Relaxed structures from a DFT study of interstitial Mn in WO3 (P21/c)

They can include metastable forms and reference structures, such as a clean host or a free molecule. Learned potentials proposed many of the starting structures, and made any amorphous part.

A periodic cell (1 Mn, 48 O and 16 W atoms, charge +1, net moment 4 μB), relaxed in HSE06 with forces of up to 0.14 eV/Å left:
65
Lattice="0 -10.3897 0 10.5708 0 0.0118 5.0934 -5.1948 7.7434" pbc="T T T"
O 9.232 -6.832 0.017
O 3.946 -1.592 0.048
Mn 1.394 -6.466 0.072
O 9.235 -1.624 0.051
O 2.42 -5.429 1.564
W 6.537 -3.958 1.646
O 2.482 -10.543 1.732
O 7.774 -10.51 1.732
O 5.129 -10.272 1.743
O 10.403 -10.293 1.702
W 1.262 -9.177 1.72
W 6.586 -9.032 1.67
O 5.081 -5.1 1.695
O 10.431 -5.111 1.656
W 1.288 -3.781 1.7
O 7.778 -5.338 1.756
O 5.37 -7.663 2.137
O 10.69 -7.658 2.109
O 5.373 -2.508 2.107
O 10.639 -2.487 2.14
W 4.008 -11.666 2.2
W 9.103 -11.705 2.201
O 2.725 -7.953 2.203
O 8.014 -7.918 2.17
W 3.899 -6.527 2.219
W 9.229 -6.475 2.222
O 2.735 -2.761 2.18
O 7.969 -2.745 2.169
O 11.743 -9.386 3.837
O 11.798 -4.261 3.832
O 6.471 -4.228 3.831
O 3.964 -11.401 3.927
O 9.156 -11.404 3.923
O 6.486 -9.427 3.861
O 3.887 -6.175 3.921
O 9.214 -6.2 3.936
W 11.735 -8.999 5.545
W 6.447 -3.853 5.518
W 11.745 -3.891 5.531
O 4.925 -13.23 5.599
O 10.232 -13.228 5.559
O 12.903 -12.876 5.562
O 7.59 -12.848 5.569
W 6.458 -9.042 5.551
O 4.928 -8.04 5.604
O 10.216 -8.013 5.628
O 7.628 -7.685 5.571
O 12.91 -7.662 5.567
W 9.18 -11.659 6.037
O 10.628 -10.617 6.049
O 13.228 -10.277 5.98
O 7.897 -5.087 6.024
O 13.201 -5.099 6.035
W 14.356 -11.671 6.053
O 7.913 -10.312 6.081
W 9.111 -6.438 6.094
W 14.434 -6.448 6.103
O 5.326 -5.401 6.091
O 10.595 -5.399 6.062
O 5.401 -10.685 6.191
O 11.695 -13.993 7.696
O 6.434 -13.827 7.737
O 9.003 -12.072 7.738
O 11.716 -8.859 7.675
O 6.424 -8.762 7.712

A periodic cell (1 Mn, 48 O and 16 W atoms, charge +7, net moment 2 μB), relaxed in DD-RSH-CAM with forces of up to 0.13 eV/Å left:
65
Lattice="0 -10.3897 0 10.5708 0 0.0118 5.0934 -5.1948 7.7434" pbc="T T T"
O 1.308 -3.771 0.002
O 9.292 -6.706 0.064
O 9.242 -1.54 0.094
O 1.537 -8.688 0.226
Mn 3.308 -9.087 0.622
O 2.511 -10.462 1.527
O 4.88 -9.979 1.474
W 6.637 -9.16 1.604
W 6.385 -3.826 1.638
O 4.993 -4.968 1.719
W 1.297 -4.102 1.676
O 7.64 -10.571 1.78
O 10.274 -10.194 1.754
O 2.483 -5.447 1.758
O 7.642 -5.273 1.769
O 10.355 -5.078 1.847
W 11.515 -9.02 2.013
O 5.451 -7.523 2.029
W 9.215 -1.536 2.004
O 2.901 -8.098 2.128
O 7.999 -7.908 2.083
O 8 -2.791 2.135
O 2.716 -2.697 2.092
O 10.667 -2.481 2.126
O 5.442 -2.313 2.093
W 3.836 -11.74 2.184
O 10.603 -7.579 2.278
W 4.037 -6.515 2.277
W 8.964 -6.367 2.258
O 11.887 -9.412 3.846
O 6.435 -9.272 3.828
O 3.841 -11.435 3.871
O 9.178 -11.422 3.852
O 6.452 -4.197 3.86
O 11.88 -4.123 3.865
O 3.976 -6.298 3.977
O 8.955 -6.174 3.969
W 6.403 -9.009 5.521
W 6.45 -3.811 5.518
O 10.277 -13.212 5.61
O 7.681 -12.941 5.554
O 12.943 -12.864 5.646
W 9.153 -11.529 5.638
W 11.966 -9.107 5.624
O 10.277 -8.111 5.561
W 11.599 -3.989 5.557
O 4.968 -13.204 5.657
O 4.957 -7.989 5.691
O 12.949 -7.686 5.651
O 7.604 -7.608 5.664
O 10.564 -5.455 5.902
O 5.359 -10.587 5.988
O 10.597 -10.623 6.029
O 7.928 -10.304 5.968
O 13.243 -10.299 6.027
W 9.23 -6.782 6.025
O 13.278 -5.101 5.98
W 14.541 -11.66 6.129
W 14.494 -6.352 6.095
O 5.426 -5.385 6.123
O 8.078 -4.86 6.484
O 11.805 -14.066 7.639
O 8.988 -12.435 7.712
O 11.639 -8.831 7.68
O 9.172 -6.89 7.728

A periodic cell (1 Mn, 48 O and 16 W atoms, charge +6, net moment 1 μB), relaxed in DD-RSH-CAM with forces of up to 0.15 eV/Å left:
65
Lattice="0 -10.3897 0 10.5708 0 0.0118 5.0934 -5.1948 7.7434" pbc="T T T"
O 1.297 -3.805 0.004
O 9.317 -6.713 0.099
O 9.233 -1.534 0.102
O 1.519 -8.664 0.229
Mn 3.286 -9.086 0.601
O 2.484 -10.461 1.502
O 4.868 -9.987 1.508
W 6.617 -9.188 1.639
W 6.371 -3.833 1.639
O 4.979 -4.978 1.687
W 1.282 -4.12 1.688
O 7.639 -10.597 1.814
O 10.268 -10.193 1.759
O 2.473 -5.465 1.763
O 7.624 -5.292 1.751
O 10.338 -5.079 1.854
W 11.51 -9.023 2.026
O 5.45 -7.529 2.029
W 9.201 -1.541 2.023
O 2.898 -8.099 2.122
O 8.002 -7.92 2.108
O 7.998 -2.811 2.139
O 2.705 -2.704 2.06
O 10.66 -2.481 2.113
O 5.434 -2.328 2.094
W 3.822 -11.741 2.155
O 10.603 -7.581 2.306
W 4.035 -6.522 2.275
W 8.943 -6.382 2.252
O 3.818 -11.414 3.825
O 11.897 -9.426 3.841
O 6.449 -9.27 3.845
O 6.415 -4.217 3.824
O 11.859 -4.12 3.831
O 9.186 -11.432 3.853
O 3.988 -6.294 3.97
O 8.933 -6.16 3.968
O 7.711 -12.997 5.511
W 6.449 -9.001 5.545
O 10.334 -8.047 5.535
W 6.439 -3.826 5.489
W 11.782 -3.81 5.524
O 10.32 -13.161 5.628
W 9.165 -11.563 5.649
W 11.955 -9.093 5.624
O 12.995 -7.709 5.641
O 5.008 -13.187 5.663
O 13.009 -12.902 5.652
O 4.988 -7.963 5.712
O 7.66 -7.663 5.687
O 10.574 -5.381 5.92
O 5.255 -10.564 5.955
O 10.54 -10.562 6.033
O 7.868 -10.393 5.975
W 9.326 -6.666 6.011
O 13.273 -5.133 5.965
W 14.476 -11.691 6.149
O 13.166 -10.332 6.059
W 14.508 -6.375 6.106
O 5.429 -5.381 6.13
O 8.053 -4.855 6.481
O 11.795 -14.113 7.691
O 8.979 -12.442 7.698
O 11.639 -8.811 7.681
O 9.204 -6.837 7.716

A periodic cell (1 Mn, 48 O and 16 W atoms, charge +5, net moment 2 μB), relaxed in DD-RSH-CAM with forces of up to 0.25 eV/Å left:
65
Lattice="0 -10.3897 0 10.5708 0 0.0118 5.0934 -5.1948 7.7434" pbc="T T T"
O 6.551 -3.646 0.015
O 4.104 -1.561 0.01
O 1.324 -8.721 0.092
O 9.346 -6.719 0.061
O 9.217 -1.515 0.109
Mn 3.338 -9.115 0.397
O 2.487 -10.407 1.469
O 4.968 -10.09 1.642
W 6.608 -9.204 1.655
O 2.536 -5.414 1.738
O 7.703 -5.289 1.748
W 1.302 -4.096 1.671
W 6.375 -3.894 1.749
O 7.696 -10.573 1.819
O 10.328 -10.243 1.813
O 10.404 -5.108 1.825
O 5.024 -5.037 1.754
O 2.853 -8.056 2.028
O 5.433 -7.555 2.025
O 2.694 -2.677 2.043
W 9.2 -1.545 1.994
O 8.028 -7.923 2.084
O 10.657 -2.506 2.093
W 3.832 -11.721 2.154
W 11.588 -9.114 2.163
O 10.679 -7.626 2.198
W 9.008 -6.426 2.215
O 7.99 -2.791 2.192
O 5.396 -2.394 2.15
W 3.972 -6.602 2.284
O 3.794 -11.428 3.837
O 9.222 -11.388 3.841
O 6.461 -9.224 3.845
O 6.529 -4.277 3.849
O 11.862 -4.106 3.822
O 11.815 -9.408 3.927
O 9.018 -6.211 3.928
O 3.911 -6.36 3.979
O 7.618 -12.829 5.439
W 6.436 -8.961 5.548
W 6.579 -3.861 5.529
W 11.747 -3.793 5.515
O 10.29 -13.136 5.577
W 9.132 -11.52 5.616
O 10.289 -7.992 5.636
O 5.036 -13.227 5.685
O 12.988 -12.889 5.664
O 4.949 -7.97 5.728
O 12.944 -7.707 5.711
O 7.623 -7.602 5.691
W 11.93 -9.106 5.811
O 5.267 -10.569 5.919
O 10.573 -5.346 5.918
O 7.885 -10.303 5.963
O 13.172 -10.324 6.046
W 9.279 -6.592 6.038
O 13.233 -5.115 5.961
W 14.54 -11.764 6.101
O 10.524 -10.555 6.094
W 14.47 -6.356 6.084
O 5.354 -5.378 6.055
O 7.988 -4.808 6.419
O 8.972 -12.47 7.587
O 11.735 -14.12 7.7
O 6.399 -8.983 7.728

A periodic cell (1 Mn, 48 O and 16 W atoms, charge +4, net moment 3 μB), relaxed in DD-RSH-CAM with forces of up to 0.15 eV/Å left:
65
Lattice="0 -10.3897 0 10.5708 0 0.0118 5.0934 -5.1948 7.7434" pbc="T T T"
O 6.652 -3.589 0.025
O 9.291 -6.639 0.105
O 3.917 -1.562 0.054
O 9.294 -1.647 0.053
O 7.687 -10.578 1.638
W 6.49 -9.114 1.645
W 1.464 -3.89 1.583
O 5.073 -10.192 1.718
W 1.45 -9.096 1.688
O 7.64 -5.429 1.662
O 2.456 -5.345 1.656
O 5.057 -4.981 1.74
W 6.659 -3.974 1.698
O 2.506 -10.512 1.773
O 10.409 -10.286 1.78
O 10.276 -4.803 1.765
O 2.776 -7.878 2.019
W 9.192 -11.525 2.123
O 5.463 -7.611 2.09
W 9.212 -6.633 2.079
O 2.755 -2.732 2.137
O 5.463 -2.376 2.138
W 4.023 -11.743 2.225
O 8.054 -7.975 2.177
O 10.681 -7.598 2.15
W 4.03 -6.463 2.151
O 8.262 -2.997 2.381
O 10.669 -2.519 2.374
Mn 9.822 -3.876 3.314
O 9.204 -5.764 3.699
O 9.049 -11.309 3.814
O 6.53 -9.409 3.762
O 11.785 -9.27 3.822
O 3.92 -6.279 3.84
O 11.571 -4.295 3.821
O 3.907 -11.454 3.911
O 6.402 -4.15 3.852
O 10.089 -13.267 5.185
W 6.646 -9.123 5.46
W 11.702 -8.971 5.516
O 7.745 -7.732 5.467
W 6.369 -3.797 5.543
O 7.594 -12.905 5.614
O 12.879 -12.9 5.628
O 5.078 -7.976 5.617
O 10.282 -7.879 5.589
O 12.978 -7.704 5.622
O 4.899 -13.128 5.668
W 11.875 -3.947 5.651
O 10.553 -10.562 5.905
O 7.882 -10.377 5.942
O 13.123 -5.141 5.869
W 9.209 -11.741 5.964
O 5.255 -10.492 5.988
O 13.134 -10.317 5.975
O 5.176 -5.337 6.022
O 7.777 -5.155 5.984
W 14.416 -11.541 6.09
W 14.544 -6.638 6.077
W 9.066 -6.382 6.128
O 10.475 -5.288 6.095
O 6.383 -14.071 7.74
O 11.653 -14.009 7.662
O 9.216 -12.034 7.655
O 6.502 -8.783 7.655

A periodic cell (1 Mn, 48 O and 16 W atoms, charge +3, net moment 4 μB), relaxed in DD-RSH-CAM with forces of up to 0.20 eV/Å left:
65
Lattice="0 -10.3897 0 10.5708 0 0.0118 5.0934 -5.1948 7.7434" pbc="T T T"
O 3.976 -1.533 0.025
O 9.312 -6.637 0.107
O 9.38 -1.639 0.053
O 7.727 -10.511 1.632
W 1.392 -3.887 1.605
W 6.649 -3.928 1.644
O 2.508 -10.492 1.722
W 1.429 -9.091 1.667
W 6.474 -9.098 1.651
O 7.678 -5.366 1.669
O 2.445 -5.319 1.65
O 10.425 -10.29 1.804
O 5.08 -10.223 1.753
O 5.053 -5.003 1.765
O 10.289 -4.889 1.86
O 2.728 -7.854 1.995
W 9.188 -11.537 2.122
O 5.4 -7.635 2.122
W 9.208 -6.619 2.099
O 2.673 -2.675 2.062
O 5.363 -2.439 2.123
W 3.984 -11.73 2.212
O 8.007 -7.924 2.158
O 10.64 -7.636 2.171
W 3.999 -6.435 2.16
O 8.054 -2.81 2.167
O 10.58 -2.586 2.396
Mn 9.755 -3.959 3.422
O 9.039 -11.356 3.822
O 6.56 -9.397 3.784
O 11.836 -9.273 3.81
O 9.172 -5.836 3.775
O 6.472 -4.126 3.833
O 3.86 -11.471 3.903
O 3.873 -6.266 3.854
O 11.869 -4.251 3.874
O 10.12 -13.293 5.221
W 6.644 -9.134 5.482
W 11.714 -8.971 5.504
O 10.282 -7.894 5.537
O 7.737 -7.728 5.529
W 6.387 -3.797 5.527
O 4.926 -13.134 5.638
O 7.62 -12.902 5.627
O 5.069 -7.99 5.594
W 11.948 -3.974 5.613
O 12.921 -12.887 5.703
O 12.983 -7.702 5.652
O 10.576 -10.577 5.869
W 9.233 -11.758 5.964
O 5.267 -10.52 5.957
O 7.901 -10.378 5.951
O 13.156 -10.303 5.986
O 5.237 -5.357 5.974
O 10.537 -5.311 6.02
O 13.195 -5.153 6.019
O 7.828 -5.124 5.988
W 14.406 -11.556 6.094
W 3.993 -6.627 6.065
W 9.094 -6.378 6.093
O 6.353 -14.061 7.718
O 11.6 -13.999 7.69
O 9.237 -12.014 7.66
O 6.404 -8.82 7.665
O 11.66 -8.826 7.695

A periodic cell (1 Mn, 48 O and 16 W atoms, charge +2, net moment 5 μB), relaxed in DD-RSH-CAM with forces of up to 0.18 eV/Å left:
65
Lattice="0 -10.3897 0 10.5708 0 0.0118 5.0934 -5.1948 7.7434" pbc="T T T"
O 3.932 -6.652 0.078
O 9.225 -6.692 0.057
O 3.911 -1.522 0.058
O 9.2 -1.501 0.083
W 6.582 -9.18 1.698
W 11.656 -9.013 1.706
W 1.247 -3.973 1.683
W 6.44 -3.817 1.686
O 2.432 -10.475 1.807
O 7.793 -10.472 1.839
O 5.103 -10.234 1.752
O 10.357 -10.215 1.776
O 2.474 -5.28 1.79
O 5.07 -4.987 1.771
O 10.376 -5.019 1.765
O 7.748 -5.226 1.882
O 7.977 -7.865 2.148
O 5.38 -7.626 2.118
O 10.652 -7.575 2.079
W 3.919 -6.614 2.15
O 5.365 -2.408 2.127
O 10.72 -2.398 2.142
W 3.784 -11.575 2.185
O 2.713 -7.911 2.159
W 9.054 -6.436 2.229
O 8.005 -2.697 2.178
W 9.225 -11.791 2.261
O 2.812 -2.781 2.305
O 3.906 -6.056 3.849
O 3.889 -11.382 3.895
O 6.444 -9.283 3.863
O 11.733 -9.281 3.85
O 9.178 -6.258 3.936
O 6.318 -4.098 3.916
O 11.746 -4.121 3.892
Mn 3.969 -3.884 3.852
O 9.191 -11.468 3.956
O 4.835 -13.201 5.564
O 12.908 -12.864 5.599
W 11.836 -9.06 5.554
W 6.423 -8.955 5.556
O 4.939 -7.919 5.646
O 12.941 -7.668 5.616
O 7.633 -7.65 5.63
W 6.58 -3.882 5.641
W 11.673 -3.772 5.595
O 10.214 -13.124 5.703
O 7.615 -12.84 5.663
O 10.265 -7.961 5.719
O 13.138 -10.318 5.939
O 7.867 -5.091 5.931
O 13.165 -5.068 5.938
O 5.263 -10.528 6.035
O 10.531 -10.498 6.031
O 7.851 -10.26 5.976
W 14.462 -11.652 6.105
W 9.095 -11.536 6.103
W 9.205 -6.53 6.095
W 14.385 -6.395 6.137
O 5.238 -5.319 6.057
O 10.522 -5.329 6.057
O 11.724 -14.073 7.74
O 6.347 -14.012 7.715
O 6.418 -8.825 7.737
O 11.704 -8.828 7.732

A periodic cell (1 Mn, 48 O and 16 W atoms, charge +1, net moment 4 μB), relaxed in DD-RSH-CAM with forces of up to 0.14 eV/Å left:
65
Lattice="0 -10.3897 0 10.5708 0 0.0118 5.0934 -5.1948 7.7434" pbc="T T T"
O 1.341 -8.689 0.004
O 9.234 -1.561 0.042
O 3.944 -1.528 0.037
Mn 1.383 -6.461 0.114
O 2.459 -5.388 1.599
O 10.445 -10.331 1.739
W 1.264 -9.179 1.724
W 6.589 -9.029 1.675
O 10.477 -5.16 1.669
O 5.123 -5.137 1.733
W 6.539 -3.957 1.652
W 1.291 -3.776 1.703
O 2.519 -10.503 1.775
O 7.816 -10.463 1.785
O 5.17 -10.307 1.782
O 7.819 -5.289 1.807
O 7.975 -7.871 2.132
O 5.329 -7.7 2.096
O 10.649 -7.695 2.064
O 2.697 -2.72 2.145
O 7.931 -2.696 2.122
O 5.331 -2.541 2.059
O 10.598 -2.529 2.097
W 4.012 -11.661 2.197
W 9.102 -11.701 2.2
O 2.684 -7.908 2.157
W 3.901 -6.524 2.217
W 9.229 -6.473 2.218
O 11.735 -9.334 3.847
O 6.461 -4.167 3.835
O 11.783 -4.207 3.837
O 3.972 -11.456 3.917
O 9.163 -11.464 3.914
O 6.479 -9.376 3.875
O 9.227 -6.254 3.923
O 3.891 -6.226 3.91
W 11.737 -9 5.549
W 6.449 -3.852 5.519
W 11.753 -3.887 5.53
O 4.96 -13.2 5.64
O 10.27 -13.196 5.605
O 7.62 -12.889 5.609
O 12.937 -12.918 5.597
W 6.465 -9.039 5.557
O 4.964 -8.011 5.645
O 7.665 -7.723 5.61
O 12.944 -7.709 5.61
O 10.258 -7.978 5.669
O 13.197 -10.32 5.933
W 9.176 -11.66 6.033
O 10.584 -10.583 6.017
O 7.876 -10.353 6.042
O 10.553 -5.364 6.026
O 7.86 -5.127 5.973
O 13.163 -5.144 5.984
W 14.362 -11.665 6.05
W 9.109 -6.431 6.086
W 14.431 -6.449 6.096
O 5.286 -5.373 6.05
O 5.367 -10.657 6.169
O 11.701 -14.054 7.709
O 8.996 -12.02 7.729
O 14.318 -11.978 7.75
O 11.72 -8.923 7.686
O 6.428 -8.811 7.721

A periodic cell (48 O and 16 W atoms), relaxed in HSE06 with forces of up to 0.19 eV/Å left:
64
Lattice="0 -10.3897 0 10.5708 0 0.0118 5.0934 -5.1948 7.7434" pbc="T T T"
O 3.983 -1.566 0.049
O 9.267 -6.754 0.055
O 3.939 -6.74 0.055
O 9.227 -1.546 0.054
O 10.334 -10.21 1.731
W 6.517 -9.186 1.675
W 1.203 -9.141 1.675
O 5.044 -5.013 1.726
W 1.233 -3.991 1.67
W 6.488 -3.947 1.683
O 2.452 -10.526 1.774
O 7.731 -10.529 1.759
O 5.046 -10.215 1.751
O 2.438 -5.341 1.754
O 7.736 -5.33 1.788
O 10.327 -5.015 1.756
O 8.029 -7.955 2.133
O 5.436 -7.594 2.128
O 10.715 -7.596 2.114
O 2.745 -2.766 2.128
O 5.433 -2.401 2.107
O 10.719 -2.398 2.129
W 3.866 -11.758 2.201
W 9.199 -11.786 2.219
O 2.747 -7.957 2.16
W 3.912 -6.595 2.204
W 9.156 -6.56 2.207
O 8.035 -2.757 2.164
O 11.777 -9.37 3.844
O 6.473 -9.323 3.838
O 6.483 -4.175 3.839
O 11.759 -4.131 3.843
O 3.879 -11.475 3.918
O 9.167 -11.424 3.922
O 9.168 -6.281 3.927
O 3.88 -6.227 3.911
W 6.411 -8.985 5.549
O 10.181 -13.182 5.621
O 7.605 -12.824 5.6
O 12.879 -12.825 5.64
W 11.884 -9.126 5.566
O 4.907 -7.985 5.617
O 7.605 -7.632 5.635
O 12.889 -7.636 5.608
W 6.598 -3.926 5.559
W 11.692 -3.788 5.554
O 4.938 -13.23 5.667
O 10.226 -8.039 5.669
O 5.311 -10.584 5.995
O 10.59 -10.586 6.032
O 13.223 -10.277 5.968
O 7.901 -10.237 6.001
O 5.303 -5.381 6.027
O 10.598 -5.388 6.001
O 7.938 -5.082 5.958
O 13.181 -5.042 6.012
W 14.518 -11.767 6.073
W 9.094 -11.579 6.09
W 9.237 -6.571 6.067
W 14.378 -6.382 6.091
O 6.423 -14.05 7.704
O 11.654 -14.044 7.706
O 6.376 -8.855 7.702
O 11.705 -8.86 7.711

A periodic cell (48 O and 16 W atoms), relaxed in DD-RSH-CAM with forces of up to 0.25 eV/Å left:
64
Lattice="0 -10.3897 0 10.5708 0 0.0118 5.0934 -5.1948 7.7434" pbc="T T T"
O 3.937 -6.661 0.048
O 9.272 -6.679 0.043
O 3.987 -1.492 0.037
O 9.226 -1.474 0.039
W 6.526 -9.182 1.675
W 1.214 -9.144 1.673
W 1.24 -3.988 1.669
W 6.498 -3.949 1.678
O 2.518 -10.464 1.827
O 7.794 -10.463 1.806
O 5.112 -10.264 1.794
O 10.399 -10.26 1.766
O 2.498 -5.274 1.812
O 7.796 -5.267 1.84
O 5.107 -5.061 1.768
O 10.39 -5.064 1.798
O 2.702 -7.893 2.11
O 7.983 -7.892 2.078
O 5.384 -7.639 2.077
O 10.67 -7.642 2.06
O 2.699 -2.702 2.074
O 7.987 -2.697 2.106
O 5.387 -2.447 2.052
O 10.669 -2.442 2.073
W 3.87 -11.755 2.195
W 9.195 -11.782 2.208
W 3.91 -6.587 2.202
W 9.157 -6.558 2.202
O 6.473 -9.251 3.84
O 11.769 -9.302 3.847
O 6.48 -4.1 3.844
O 11.751 -4.055 3.848
O 3.893 -11.545 3.908
O 9.177 -11.49 3.904
O 9.18 -6.35 3.915
O 3.892 -6.293 3.906
W 6.422 -8.977 5.546
O 7.658 -12.882 5.649
W 11.88 -9.127 5.56
O 12.942 -7.694 5.65
W 6.598 -3.931 5.557
W 11.699 -3.781 5.553
O 4.992 -13.174 5.718
O 10.236 -13.132 5.672
O 12.932 -12.877 5.684
O 10.276 -7.986 5.721
O 4.965 -7.932 5.661
O 7.654 -7.685 5.678
O 5.258 -10.528 5.947
O 7.85 -10.296 5.939
O 13.165 -10.334 5.907
O 7.879 -5.141 5.901
O 13.125 -5.099 5.949
O 10.534 -10.531 5.982
O 5.246 -5.321 5.979
O 10.54 -5.337 5.956
W 14.525 -11.748 6.074
W 9.09 -11.58 6.086
W 9.238 -6.558 6.066
W 14.373 -6.377 6.079
O 6.433 -14.117 7.71
O 11.659 -14.111 7.711
O 6.383 -8.925 7.705
O 11.712 -8.929 7.713

A periodic cell (1 Mn, 48 O and 16 W atoms, charge +5, net moment 2 μB), relaxed in HSE06 with forces of up to 0.25 eV/Å left:
65
Lattice="0 -10.3897 0 10.5708 0 0.0118 5.0934 -5.1948 7.7434" pbc="T T T"
O 4.105 -1.659 0.022
O 9.306 -6.745 0.087
O 9.209 -1.597 0.113
O 1.501 -8.668 0.151
Mn 3.229 -9.152 0.446
O 2.454 -10.478 1.486
O 4.86 -10.002 1.482
W 6.601 -9.18 1.633
O 10.247 -10.168 1.714
O 2.486 -5.462 1.672
O 7.639 -5.319 1.737
O 4.978 -4.984 1.734
W 1.293 -4.092 1.664
W 6.38 -3.866 1.722
O 7.624 -10.612 1.77
O 10.34 -5.049 1.797
W 9.206 -1.534 2.01
W 11.542 -9.055 2.064
O 2.902 -8.119 2.075
O 8.038 -7.954 2.132
O 5.472 -7.51 2.064
O 2.732 -2.72 2.097
O 10.702 -2.448 2.14
W 3.841 -11.725 2.159
W 8.987 -6.408 2.236
O 8.027 -2.826 2.23
O 5.456 -2.329 2.167
O 10.67 -7.553 2.276
W 3.981 -6.58 2.272
O 9.215 -11.328 3.849
O 6.441 -9.293 3.817
O 11.875 -4.18 3.809
O 3.84 -11.388 3.85
O 11.82 -9.442 3.858
O 6.516 -4.294 3.897
O 3.887 -6.302 3.973
O 8.994 -6.141 3.958
O 7.611 -12.817 5.436
O 10.26 -13.183 5.539
W 6.433 -8.974 5.532
W 11.757 -3.809 5.506
O 12.968 -12.856 5.605
W 9.141 -11.53 5.639
O 10.256 -8.047 5.58
W 6.588 -3.869 5.584
O 5.014 -13.276 5.724
W 11.931 -9.112 5.721
O 4.912 -8.008 5.671
O 12.904 -7.665 5.654
O 7.6 -7.587 5.651
O 5.313 -10.606 5.968
O 7.915 -10.28 6.006
O 13.22 -10.289 6.033
W 9.294 -6.609 6.048
O 10.645 -5.406 5.961
O 13.286 -5.069 6.013
W 14.54 -11.772 6.117
O 10.575 -10.605 6.121
W 14.48 -6.373 6.093
O 5.409 -5.434 6.126
O 8.082 -4.808 6.479
O 8.961 -12.543 7.618
O 11.768 -14.041 7.68
O 6.39 -8.914 7.718
O 11.651 -8.807 7.735

A periodic cell (1 Mn, 48 O and 16 W atoms, charge +2, net moment 5 μB), relaxed in HSE06 with forces of up to 0.12 eV/Å left:
65
Lattice="0 -10.3897 0 10.5708 0 0.0118 5.0934 -5.1948 7.7434" pbc="T T T"
O 3.942 -6.756 0.062
O 9.222 -6.723 0.091
O 3.919 -1.571 0.084
O 9.195 -1.586 0.072
O 5.022 -10.178 1.728
O 10.342 -10.195 1.72
W 1.295 -9.177 1.691
W 6.36 -9.004 1.699
O 7.718 -5.332 1.736
O 5.046 -4.979 1.722
O 10.314 -4.955 1.73
W 6.531 -3.972 1.684
W 1.144 -3.806 1.678
O 2.465 -10.526 1.779
O 7.669 -10.522 1.761
O 2.414 -5.277 1.825
O 5.405 -7.534 2.122
W 9.062 -11.567 2.192
O 8.034 -7.96 2.205
O 2.734 -7.916 2.193
O 10.707 -7.592 2.168
W 9.204 -6.618 2.157
W 3.762 -6.432 2.226
O 2.757 -2.748 2.219
O 5.475 -2.365 2.179
O 10.686 -2.368 2.174
W 3.941 -11.795 2.259
O 8.132 -2.823 2.349
O 6.456 -9.348 3.834
O 9.156 -11.315 3.909
O 11.738 -9.347 3.864
O 3.887 -6.19 3.94
O 9.177 -6.007 3.862
O 6.468 -4.182 3.878
O 11.624 -4.154 3.91
Mn 9.246 -3.879 3.859
O 3.898 -11.405 3.957
O 10.089 -13.23 5.527
W 6.556 -9.061 5.545
O 7.585 -12.817 5.558
O 12.863 -12.789 5.624
W 11.709 -8.954 5.56
O 10.184 -7.954 5.609
O 7.618 -7.622 5.558
O 12.88 -7.598 5.591
W 11.874 -3.88 5.643
W 6.388 -3.773 5.585
O 4.884 -13.165 5.654
O 4.938 -8.005 5.665
O 7.901 -10.268 5.988
O 13.182 -10.207 6.036
O 7.913 -5.025 5.99
O 13.203 -5.04 5.986
W 9.184 -11.657 6.103
W 14.387 -11.54 6.112
O 10.594 -10.563 6.081
O 5.297 -10.541 6.066
W 14.498 -6.539 6.102
W 9.107 -6.398 6.135
O 5.285 -5.369 6.097
O 10.569 -5.355 6.103
O 6.436 -14.005 7.73
O 11.629 -13.949 7.712
O 6.419 -8.758 7.716
O 11.702 -8.76 7.735

A periodic cell (1 Mn, 48 O and 16 W atoms, charge +5, net moment 2 μB), relaxed in DD-RSH-CAM with forces of up to 0.16 eV/Å left:
65
Lattice="0 -10.3897 0 10.5708 0 0.0118 5.0934 -5.1948 7.7434" pbc="T T T"
O 4.111 -1.622 0.009
O 9.298 -6.7 0.073
O 9.2 -1.502 0.115
O 1.487 -8.671 0.162
Mn 3.25 -9.162 0.448
O 2.463 -10.472 1.483
O 4.885 -10.02 1.511
W 6.596 -9.189 1.641
O 2.492 -5.452 1.747
O 4.995 -5.012 1.75
W 1.285 -4.107 1.678
W 6.376 -3.875 1.707
O 7.637 -10.589 1.829
O 10.284 -10.194 1.769
O 7.657 -5.297 1.769
O 10.361 -5.081 1.826
O 2.903 -8.121 2.037
O 5.453 -7.536 2.029
W 9.192 -1.535 2.029
W 3.835 -11.741 2.147
W 11.549 -9.054 2.061
O 8.016 -7.929 2.109
O 2.709 -2.704 2.071
O 10.659 -2.478 2.088
O 5.428 -2.358 2.13
O 10.645 -7.583 2.22
W 8.977 -6.413 2.232
O 7.998 -2.804 2.179
W 3.989 -6.586 2.273
O 3.842 -11.424 3.825
O 9.219 -11.399 3.846
O 6.428 -9.248 3.843
O 11.841 -4.116 3.817
O 11.842 -9.379 3.862
O 8.999 -6.186 3.943
O 6.507 -4.271 3.895
O 3.919 -6.359 3.965
O 7.65 -12.858 5.436
W 6.436 -8.966 5.545
W 11.767 -3.803 5.513
O 10.309 -13.141 5.602
O 13.01 -12.9 5.629
W 9.139 -11.535 5.649
O 10.306 -7.996 5.61
W 6.59 -3.869 5.566
W 11.937 -9.106 5.702
O 4.96 -7.961 5.73
O 12.958 -7.709 5.7
O 7.638 -7.625 5.678
O 5.062 -13.226 5.759
O 5.266 -10.563 5.947
O 10.601 -5.362 5.943
O 13.246 -5.114 5.948
O 7.888 -10.323 5.969
O 13.166 -10.334 6
W 9.295 -6.592 6.048
W 14.539 -11.76 6.116
O 10.532 -10.552 6.067
W 14.478 -6.364 6.107
O 5.367 -5.38 6.101
O 8.037 -4.838 6.457
O 8.962 -12.467 7.609
O 11.788 -14.097 7.697
O 6.405 -8.981 7.738
O 11.64 -8.854 7.739
